- HfPdAgIn [No. 216], point defect Si_In, 1/8 substitution: vdW-DF DOS within ~0.4 eV of E_F 0.376 states/eV per atom
- In4Ga4As3Sb5 [No. 1]: r2SCAN meta-GGA length of lattice vector a 6.215 angstrom, lattice parameter b 8.697 angstrom, c lattice constant 9.750 angstrom
- MgPbGeSnSe4 [Imma]: r2SCAN meta-GGA volume 25.2 Å^3/atom
- NaGeSb(10-10) surface [No. 186], slab thickness = 3.5 Å: r2SCAN meta-GGA EA 4.10 eV
- Cr23C6 [No. 225], point defect Mg_Cr (4-fold site), 1/23 substitution: HSE06 hybrid DFT DOS within ~0.4 eV of E_F 0.578 states/eV per atom
- Ti2MoMn3(110) surface [No. 123], slab thickness = 6.2 Å: r2SCAN meta-GGA (remark: doubtful) DOS within ~0.2 eV of E_F 1.020 states/eV per atom, degree of spin polarisation around E_F -8.07 %, highest spin magnetic moment among all atomic sites 3.154 μB
- L10 NiPt: r²SCAN+rVV10 DOS within ~0.4 eV of E_F 1.020 states/eV per atom, degree of spin polarisation around E_F -59.19 %, highest spin magnetic moment among all atomic sites 0.955 μB [lab value: Ni0.5Pt0.5 (alloy, Fm-3m): ordered moment 0.28 μB (for Ni, magnetic diffuse neutron scattering)]
- Ag2Al [No. 69]: DFT (PBEsol) (remark: doubtful) volume 16.0 Å^3/atom